Formula  Space group  System  Theory  Remark  Calculated energy band gap [eV]  experiment
Pt6Zn8Al  #148  (0001)-oriented surface, slab thickness = 10.3 Å  HSE06  -  0.0  -
Ca3La4  #139  (101)-oriented surface, slab thickness = 7.4 Å  HSE06  -  0.0  -
LaSnSbO6  #149  (11-20)-oriented surface, slab thickness = 5.3 Å  PBEsol  -  2.3  -
scandium niobate  #12  (110)-oriented surface, slab thickness = 11.1 Å  HSE12s  -  5.3  bulk ScNbO4 (monoclinic wolframite-type, P2/c): band gap 4.8 eV (powder, UV-vis diffuse reflectance)
CaCu2Si  #166  (10-10)-oriented surface, slab thickness = 7.1 Å  PBEsol  -  0.0  -
Tl3AsSe2S  #8  -  HSE06@PBE  -  1.2  -
Zn2PBr  I-42d  -  PBEsol+D3(BJ)  -  1.8  -
Pb4CdS5  Immm  (100) surface, 4.1 Å film  HSE06  doubtful: the cells may differ in a second way, such as a distortion that only some of them made, so their differences needn't come from the stated change  2.5  -
Li2CaGe  #225  -  PBEsol  -  0.0  -
Ir2Co  -  (110) surface slab, roughly 9 Å in thickness, a {100} face of the cubic parent, outermost cobalt substituted with iron  PBEsol+DMFT  -  0.0  -
CaPt2Ga2  #129  (100)-oriented surface, slab thickness = 8.2 Å  HSE06  -  0.0  -
ZrNb4Mn5  #123  (101)-oriented surface, slab thickness = 6.0 Å  PBEsol  -  0.0  -
Au8Ag3  #12  -  HISS  -  0.0  -
MoCu  P4/mmm  (101) surface, 8.7 Å film  PBEsol+DMFT  -  0.0  -
Zr2Ti2BiSb  #107  (100)-oriented surface, slab thickness = 4.0 Å  r2SCAN  -  0.0  -
Ta5W4Zn  -  (101) surface slab, roughly 13 Å in thickness, a {510} face of the cubic parent, outermost tantalum substituted with hafnium  HSE06  -  0.0  -
Y2PtTe  -  (11-20) film, about 10 Å thick (on the ordered crystal's own axes)  HSE06  -  0.0  -
Sc2Au4ZnGa  #166  -  BEEF-vdW  -  0.0  -
Au2Ag  #62  (100)-oriented surface, slab thickness = 11.6 Å  HISS  -  0.0  -
AuHf  #129  -  PBEsol  -  0.0  -
Rh3In4  #166  (10-11)-oriented surface, slab thickness = 11.5 Å  HSE12s  -  0.0  -
Hf2TiAl3  #194  -  HSE06  -  0.0  -
Cd4ZnTe5  I-4  (100) surface, 5.1 Å film  N12-SX  -  2.4  bulk Cd4ZnTe5 (alloy, F-43m): band gap 1.57 eV (300 K, optical transmission cut-on)
MnFe  P-3m1  -  MVS  -  0.0  -